compound, space group, case, lab value, functional, result
PdPt2Si, Cmcm, -, -, r2SCAN, volume 15 Å³ per atom
Ti3Mg2O8, P63mc, "neutral Ti-site vacancy (V_Ti), titanium chemical potential at its upper limit", -, r2SCAN, defect formation energy 12.9 eV
TiFe2La2Ca2KSbO12, P21, -, -, r2SCAN, net moment 0.0 μB per atom
CaAl2O4 (calcium monoaluminate), P21/m, -, "CaAl2O4 (P21/c): formation enthalpy -2320 kJ/mol (298 K, thermochemical tables)", r2SCAN, energy of formation -3.3 eV per atom